Simulation summary

| formula | symmetry | case | expt. | method | remark | result |
|---|---|---|---|---|---|---|
| CsTmZnTe$_3$ | Cmcm | geometry from r2SCAN plus rVV10 nonlocal correlation | - | HISS | 4f levels left out | calculated least direct gap 2.38 eV |
| Th3P4-type Hf$_3$N$_4$ | - | - | a = 6.701 Å (Th3P4 type) | DFT (LDA) | - | lattice constant a 6.596 Å |
| CaWO$_4$ | I4$_1$/a | - | a = 5.24, c = 11.38 Å (scheelite) | HSEsol | - | lattice constant a 5.204 Å; lattice constant c 11.204 Å |
| Sr$_3$Cu$_2$Sc$_2$O$_5$S$_2$ | I4/mmm | - | volume = 15.42 Å³/atom (diffraction) | DFT-HSE06 | - | volume 15 Å³/atom |
| La$_2$O$_2$Te | I4/mmm | - | volume = 22.13 Å³/atom (diffraction) | AM05 | - | volume 22 Å³/atom |
| Ti$_5$Si$_3$ | P6$_3$/mcm | - | a = 7.465, c = 5.162 Å (Mn5Si3 type) | r2SCAN-L | - | lattice constant a 7.436 Å; lattice constant c 5.111 Å |
| chalcopyrite CuAlSe$_2$ | I$\bar{4}$2d | - | a = 5.606, c = 10.901 Å (chalcopyrite) | AM05 | - | lattice constant a 5.572 Å; lattice constant c 11.044 Å |
| cadmium thiogallate (CdGa$_2$S$_4$) | - | - | - | r2SCAN+D3 | - | formation energy -0.8 eV/atom |
| wurtzite-stannite Cu$_2$ZnSiS$_4$ | - | - | - | DFT-PBEsol | - | formation energy -0.6 eV/atom |
| C15 HfMo$_2$ | - | - | volume = 17.97 Å³/atom (diffraction) | PET-MAD (a learned potential that was trained on r2SCAN), at its own relaxed structure and not DFT's | - | volume 18 Å³/atom |
| CsCl-type TiFe | - | - | formation enthalpy = -45 kJ/mol (298 K, solution calorimetry in liquid Al) | DFT-PBEsol | - | formation energy -0.5 eV/atom |
| CsCl-type LaAg | Pm-3m | - | C44 = 20.9 GPa (270 K, elastic constant measurement) | PBE+D3 | - | elastic constant C33 65.5 GPa; elastic constant C44 25.3 GPa; elastic constant C66 25.3 GPa |
| WMnO4 | P2/c, No. 13 | - | bulk modulus = 131 GPa (single crystal, high-pressure single-crystal diffraction of Macavei and Schulz) | MS2 | - | bulk modulus 137 GPa |
| Sr$_2$CuO$_2$Cl$_2$ | I4/mmm | - | optical gap = 2.0 eV (roughly, at the peak of the charge-transfer exciton, at an unstated temperature, from the optical absorption spectrum) | r2SCAN+D4 | - | calculated band gap 0.6 eV |
| tetragonal EuVO$_4$ | I4$_1$/amd | - | - | PBE+U | - | net magnetic moment 1.0 μB/atom |
| Ba2YTaO6 | Fm-3m | - | a = 8.423 Å (powder, X-ray diffraction) | DFT-HSE06 | - | lattice constant a 8.443 Å |